Simulation summary

With r²SCAN+D3(BJ), we obtain for monoclinic ordered Hf₀.₅Ti₀.₅Se₂ (#5) a ΔEf of -1.41 eV per atom.
With MACE-MPA-0+D3(BJ) (machine-learned potential), we obtain for hexagonal RbGaAsH (#186) (remark: without LO-TO splitting) a highest Γ-point phonon frequency of 1483 cm⁻¹.
With SevenNet-0 (machine-learned potential), we obtain for rhombohedral Ti₂CoRuSi₂ (#160) (remark: doubtful: it relaxed to a cell whose proportions differ from the given one's by over 8%) a shear modulus (VRH average) of 40.18 GPa, a Hill-averaged Young's modulus of 111.9 GPa, a c11 of 271.8 GPa, a c12 of 151.6 GPa, a c13 of 115.6 GPa and a c33 of 254.5 GPa.
Calculations on B2Al10AsP7Sb4 (Cm) with SevenNet-0 (machine-learned potential) yield a B0 of 66 GPa.
With r²SCAN+D3(BJ), we obtain for monoclinic C₆H₈N₂O₂ (#14) an electron effective mass of 2.63 m₀.
Calculations on WMoRu5Ag (Amm2) (+2.4% biaxial strain in the (001) plane, other dimensions held) with DFT (r2SCAN) yield a computed band-gap energy of 0.00 eV.
In experiments on unstrained CaSnN2 (R-3m), the band gap is 2.3 eV (UV-vis diffuse reflectance). With hybrid DFT (HSE06), we obtain for CaSnN2 (P4/nmm) (on the lattice of CaZrN2) a computed band-gap energy of 1.63 eV.
With DFT (r2SCAN), we obtain for cubic Ni₆PtPd (#225) an electronic density of states near the Fermi level (within about 0.2 eV) of 1.123 states/eV per atom, a spin polarisation near the Fermi level of -75.77 % and a maximum local spin moment of 0.922 μB.
Calculations on triclinic HfSiGe₂O₈ (#2) (P-1 order with 67% unlike pairs) with MACE-MPA-0 (machine-learned potential) yield an energy measured from that of the C2/m ordering with an unlike-pair fraction of 67% of 8.051 meV atom⁻¹.
With SevenNet-l3i5 (machine-learned potential), we obtain for orthorhombic RhFeBi₂O₈ (#65) a B0 of 145 GPa.
With DFT (r2SCAN), we obtain for cubic Cs₂TeI₆ (#225) a wavenumber of the lowest-lying optical phonon at the Brillouin zone centre (negative if imaginary) of 12.91 cm⁻¹, an ε∞ (isotropic average) of 4.794, a direction-averaged n(0) of 2.190 and an optical birefringence (extraordinary minus ordinary) of 0.000.
With EV93, we obtain for orthorhombic Ag₂SbScSe₄ (#40) a hole effective mass mh* harmonically averaged over directions of 0.412 m₀.
With DFT (PBEsol), we obtain for tetragonal MnNi₂As (#123) (-0.8% biaxial strain in the (001) plane) an electronic density of states near the Fermi level (within about 0.4 eV) of 0.612 states/eV per atom, a maximum local spin moment of 2.843 μB, an E_strain of 1.176 meV atom⁻¹ and a mean in-plane stress (negative in compression) of -2.090 GPa.
With DFT (PBEsol), we obtain for rhombohedral MgSnCl₆ (#148) a wavenumber of the lowest-lying optical phonon at the Brillouin zone centre (negative if imaginary) of 85.49 cm⁻¹, an ε∞ (isotropic average) of 3.814 and a direction-averaged n(0) of 1.953.
With hybrid DFT (HSE06), we obtain for tetragonal Ba₆SiGeO₂ (#123) a volume of 30.9 A^3/atom.
With PBEsol+DMFT, we obtain for orthorhombic Zr₃NiGe₂Si₂ (#25) a largest paramagnetic-state d-shell local moment at long times of 0.035 μB, a max. d-shell μ_inst of 0.974 μB and a mass enhancement m*/m of 1.029.
Calculations on hexagonal Sc₂GeN (#194) with DFT (r2SCAN) yield a ΔEf of -1.46 eV per atom.
With PET-OMat-S (machine-learned potential), we obtain for tetragonal PbHg₄Se₂Te₃ (#119) (remark: without LO-TO splitting) a highest Γ-point phonon frequency of 139 cm⁻¹.
Experimentally, BaAg2 (Imma) has a volume of 28.16 Å³/atom (diffraction). Calculations on BaAg2 (P6/mmm) with DFT (r2SCAN) yield a volume of 29.7 A^3/atom.
Calculations on double perovskite Ca₃WO₆ (+1.5% biaxial strain in the (100) plane) with DFT (r2SCAN) yield an E_strain of 4.073 meV atom⁻¹ and a mean in-plane stress (negative in compression) of 3.566 GPa.
Calculations on monoclinic PAsTe₃ (#11) with PET-OMat-S (machine-learned potential) yield a wavenumber of the lowest-lying optical phonon at the Brillouin zone centre (negative if imaginary) of -40.75 cm⁻¹.
Calculations on monoclinic Nb₃VS₁₀ (#6) with AK13 yield a hole effective mass mh* harmonically averaged over directions of 0.562 m₀.
With HSE06@PBE, we obtain for monoclinic Al₂TaNbO₈ (#8) (-1% biaxial strain in the (100) plane) a computed direct gap Eg,dir of 5.949 eV.
Calculations on hexagonal NaYbSe₂ (#194) with PBE0 (remark: 4f levels left out) yield a computed direct gap Eg,dir of 4.171 eV.